Q: What does r2SCAN give for Cu2As [P4/nmm]?
A: The total magnetic moment per atom is 0.00 μ_B/atom.

Task: estimate the r2SCAN result for CoFePr₂Si₆ [No. 38].
Answer: formation energy -0.53 eV atom⁻¹

Task: estimate the HSE06 result for NaLi3I4 [Pm-3m].
Answer: average volume per atom 28.9 Å³/atom

Q: What does r2SCAN give for the (100) facet of Mo₆MgS₈ [No. 2]?
A: The specific surface energy is 0.32 J/m2.

Q: What does r2SCAN give for KHCO2 [Cmcm]?
A: The average volume per atom is 13.7 Å³/atom.

Q: What does r2SCAN+rVV10 give for CaMg2Sb2 [P-3m1]?
A: The volumetric mass density is 3.93 g/cm^3, the E_hull (compound itself excluded from the hull) is -102 meV atom⁻¹ and the cohesive energy is 3.16 eV atom⁻¹.
Measurements on it find a density of 3.95 g/cm³ (Al2CaSi2 type, direct density measurement).

Task: estimate the DD-r2SCANH with spin-orbit coupling result for VMgBiO₅ [No. 14].
Answer: difference between the lowest direct and fundamental band gaps (E_dir − E_g) in DD-r2SCANH 0.05 eV

Task: estimate the HSE06 result for ZrHfO₂ [No. 174].
Answer: calculated minimum direct band gap 0.22 eV

Task: estimate the r2SCAN+rVV10 result for ZnBe₃Po₂Te₂ [No. 6].
Answer: total magnetic moment per atom 0.00 μ_B/atom

Task: estimate the HSE06 result for TiRb₂F₆ [No. 164].
Answer: calculated minimum direct band gap 7.23 eV

Q: What does r2SCAN give for the CN/Ge₁Si₁Ge₂Si₁/F channel (3% compressive strain, 8.3E12 electrons/cm²)?
A: The Stark shift of the band gap is -81 meV, the voltage on the gate is -2.84 V and the capacitance-equivalent thickness t_CET is 1.83 nm.

Q: What does r2SCAN ΔSCF with a full core hole give for the oxygen-bridged dimer H-Si(O)(O)-O-Si-CH₃ strained by +0.5%?
A: The O 1s CLS is -0.34 eV and the ΔE_B(Si 2p) of the right atom is 1.23 eV.

Task: estimate the r2SCAN result for BiLaO₂Cl₂ [No. 11].
Answer: volumetric mass density 6.40 g/cm^3, E_hull (compound itself excluded from the hull) -12 meV atom⁻¹ and cohesive energy 4.89 eV atom⁻¹

Task: estimate the VASP (PBE) result for wz-AlGa₃N₄ (thickness t = 10 µm, doping N = 5 × 10¹⁶ cm⁻³).
Answer: V_(BR) 510 V, log10 of the tunneling current at the breakdown voltage -1.22 A/cm², electric field F at α_e = 10⁴ cm⁻¹ 3.73 MV/cm, electron v_d at breakdown 0.898 10⁷ cm/s and hole impact ionization threshold energy 3.58 eV

Q: What does r2SCAN give for BaTa₂O₁₁As₂ [No. 167]?
A: The average volume per atom is 14.6 Å³/atom.

Q: What does HSE06 configuration-coordinate curves give for Na–O in 25 nm of Al9Ga10In17N36?
A: The classical barrier for electron capture is 0.110 eV.

Task: estimate the r2SCAN+rVV10 result for TaS₂Cl₂ [No. 12].
Answer: average volume per atom 21.5 Å³/atom

Task: estimate the r2SCAN+rVV10 result for TaSnS₂ [No. 194].
Answer: volumetric mass density 7.28 g/cm^3, E_hull (compound itself excluded from the hull) -19 meV atom⁻¹, cohesive energy 5.46 eV atom⁻¹ and DOS at E_F 0.24 per eV per atom
When TaSnS2 (P63/mmc) is measured, the density is 7.31 g/cm³ (density from cell, neutron powder diffraction).

Q: What does r2SCAN give for NbRuP [Pnma]?
A: The volumetric mass density is 8.84 g/cm^3, the E_hull (compound itself excluded from the hull) is -153 meV atom⁻¹, the cohesive energy is 6.29 eV atom⁻¹ and the DOS at E_F is 0.22 per eV per atom.

Task: estimate the r2SCAN+rVV10 result for ZnCs₂H₄ [No. 164].
Answer: total magnetic moment per atom 0.00 μ_B/atom

Task: estimate the HSE06+D3 result for LaSeI [No. 166].
Answer: average volume per atom 35.4 Å³/atom

Q: What does r2SCAN give for the (111) facet of ZnCuPt₂ [No. 123]?
A: The work function Φ is 5.08 eV.

Task: estimate the DFT code (PBE) result for the Σ7(21-30) GB in Zr with two segregated Ni solutes.
Answer: γ_GB -0.703 J/m2 and ΔE_seg -1.71 eV per solute

Task: estimate the a Pourbaix diagram (r2SCAN, with tabulated energies of ions and oxides) result for Ga₅CoHf [No. 123] (pH: 7).
Answer: Gibbs free energy relative to the stable Pourbaix phases at 0 V and pH 7 1.64 eV atom⁻¹, fraction of non-O, non-H atoms dissolved or released as gas at pH 7 and 0 V 14 % and volume ratio of oxygen-containing solid products to the parent phase at pH 7 and 0 V 1.5

Task: estimate the r2SCAN result for the (11-20) facet of Bi₃DyO₆ [No. 148].
Answer: specific surface energy 0.32 J/m2

Q: What does r2SCAN give for Ru₂WTiP₂ [No. 11] (remark: the magnetic order is undecided)?
A: The total magnetic moment per atom is 0.06 μ_B/atom.

Q: What does r2SCAN+rVV10 give for the (100) facet of WLaO₄Cl [No. 62]?
A: The χ (semilocal DFT) is 5.20 eV and the semilocal ionisation potential IP = E_vac − E_V is 9.02 eV.

Q: What does HSE06 give for LuRbSe₂ [No. 166]?
A: The calculated E_gap is 2.77 eV.

Task: estimate the VASP (PBEsol with hybrid band edges) result for Ta-doped WSe₂ (10^20.64 cm⁻³) grown at 1000 °C with an anion share of 0.6 (remark: an upper limit).
Answer: log10 of the compensating charge density in e/cm³ 12

Q: What does r2SCAN+rVV10 give for Ti₂ScSb [No. 63]?
A: The formation energy is -0.65 eV atom⁻¹.

Task: estimate the r2SCAN+rVV10 result for the (210) surface of half-Heusler YNiBi [F-43m] (no spin).
Answer: specific surface energy 1.48 J/m2

Task: estimate the VASP (LDA) result for Al displaced from its lattice site in GaAs at +2.5% strain.
Answer: displacement energy E_d 7.16 eV, energy barrier for return 0.389 eV and relaxation volume of the pair -0.743 Å^3